Calculated properties

formula & space group & system & method & remark & result & measured \\
\hline
Zr$_4$CN$_3$ & P$\bar{3}$m1 & - & DFT-PBEsol & - & density of states within about 0.2 eV of the Fermi energy 0.273 states/eV per atom; modulus of rigidity (Hill average) 154.7 GPa; Hill-averaged Young's modulus 385.4 GPa; elastic modulus C$_{11}$ 480.8 GPa; elastic modulus C$_{12}$ 153.1 GPa; elastic modulus C$_{13}$ 117.3 GPa & - \\
Ga3Al3NAs5 & Pm & - & r2SCAN+D3(BJ) & - & density of states within about 0.4 eV of the Fermi energy 0.019 states/eV per atom & - \\
NiNb$_2$ & I4/mcm & - & MACE-MPA-0 (machine-learned potential) & - & elastic modulus C$_{44}$ 56.98 GPa; Poisson's ratio ν$_H$ in the Hill approximation 0.386; v$_L$ (polycrystal) 5.535 km/s; S-wave velocity of the polycrystalline material 2.384 km/s; elastic-constant Debye temperature T$_D$ 318.3 K & - \\
MgNb2S4 & Pnnm & (100) surface, 14.3 Å film & hybrid DFT (HSE06) & doubtful: the run may have ended in a false, metastable or unconverged electronic or spin state & ionisation energy 4.7 eV & - \\
Sc2N & R-3m & (11-20) surface, 6.4 Å film & hybrid DFT (HSE06) & - & density of states within about 0.2 eV of the Fermi energy 0.820 states/eV per atom & - \\
InZnNiPd & F$\bar{4}$3m & (110)-oriented surface, 4.3 Å thick & MACE-MPA-0 (machine-learned potential) & - & surface energy per unit area 0.9 J/m2 & - \\
BaGe$_6$ & P2$_1$/m & neutral B interstitial defect (B$_{\mathrm{i}}$), 28 atoms per supercell & rev-vdW-DF2 & doubtful: the average over energy may be far from the value at the Fermi level itself, and can even change the other way & density of states within about 0.4 eV of the Fermi energy 0.342 states/eV per atom & - \\
Y2IrNiB2N2 & P-4m2 & neutral B-on-Ni antisite, 32-atom cell, from the pure elements & DFT (r2SCAN) & - & formation enthalpy 2.1 eV & - \\
Ga$_2$InAs$_3$ & Pmm2 & - & hybrid DFT (HSE06) & - & calculated maximum bandgap in the neighbourhood of the Fermi energy 0.881 eV; calculated energy gap between occupied and unoccupied states 0.881 eV & - \\
InPt$_4$ & - & (100)-oriented slab, ~9 Å thick ({310} of the parent cubic lattice), outermost Pt replaced by Pd & hybrid DFT (HSE06) & - & density of states within about 0.2 eV of the Fermi energy 0.467 states/eV per atom & - \\
Al$_3$Ag$_2$ & R$\bar{3}$m & neutral Al vacancy (V$_{\mathrm{Al}}$) (next to 3 Ag and 9 Al), in the aluminum-rich limit, using a cell of 35 atoms & DFT-PBEsol & - & formation enthalpy 1.1 eV & - \\
AuLiS$_2$ & C2/m & (100)-oriented surface, 10.1 Å thick & AM05 & - & ionisation energy 5.8 eV & - \\
Al$_2$CoRu$_2$ & I4/mmm & - & DFT-PBEsol & - & volume per atom 13 A^3/atom & - \\
Ga$_3$In$_3$P$_4$As$_2$ & P1 & As-site Si (Si$_{\mathrm{As}}$) (site 1 of 2), sublattice concentration 1/6 & MACE-MPA-0 (machine-learned potential) & - & ΔE$_{sub}$ 1.2 eV & - \\
Al$_9$NiTi$_2$Pt$_3$ & R3 & - & LAK & doubtful: it includes the strain energy of another functional's geometry & formation energy referenced to the P3m1 phases of PtNiAl$_3$ and PtTiAl$_3$ 64.94 meV/atom & - \\
Ag$_7$AuCu & P312 & - & EAM (force field) & - & K$_0$ 112 GPa & - \\
titanium diselenide (TiSe$_2$) & P6$_3$/mmc & - & r2SCAN+D3(BJ) & - & volume per atom 22 A^3/atom & TiSe2 (P-3m1): volume = 21.80 Å³/atom (diffraction) \\
VScYAsO$_8$ & I$\bar{4}$m2 & - & hybrid DFT (HSE06) & - & volume per atom 12 A^3/atom & - \\
Ti$_6$O & P$\bar{3}$1c & O-site C (C$_{\mathrm{O}}$), sublattice concentration 1/6 & DFT-PBEsol & - & ΔE$_{sub}$ 4.3 eV & - \\
VTiO$_4$ & P2$_1$/m & (001)-oriented surface, 17.9 Å thick & hybrid DFT (HSE06) & - & electron affinity χ 3.6 eV & - \\
Hg$_2$Ge$_2$P$_3$As & C2, No. 5 & sulfur replacing phosphorus (S$_{P}$) (site 2 of 2), 1 in 12 & DFT (r2SCAN) & - & lattice constant a 12.41 Å; b-axis lattice constant 5.806 Å; lattice parameter c 5.845 Å; average distance from the dopant site to its 4 nearest neighbors 2.643 Å; relative change in volume per atom 1.543 % & - \\
GaIrSrBa & Cm & - & PET-OMat-S (machine-learned potential) & - & modulus of rigidity (Hill average) 12.68 GPa; Hill-averaged Young's modulus 33.68 GPa; Poisson's ratio ν$_H$ in the Hill approximation 0.328; v$_L$ (polycrystal) 2.914 km/s; S-wave velocity of the polycrystalline material 1.474 km/s; elastic-constant Debye temperature T$_D$ 150.9 K & - \\
Bi$_3$Se$_3$O & P6$_3$/m & O-site F (F$_{\mathrm{O}}$), sublattice concentration 1/4 & r2SCAN+D3(BJ) & - & ΔE$_{sub}$ -0.1 eV & - \\
Zn$_3$Mg$_3$S$_4$Te$_2$ & P3m1 & S-site As (As$_{\mathrm{S}}$) (site 2 of 4), sublattice concentration 1/12 & DFT-PBEsol & doubtful & total magnetic moment per cell 0.361 μB; maximum atom-resolved spin moment 0.061 μB & - \\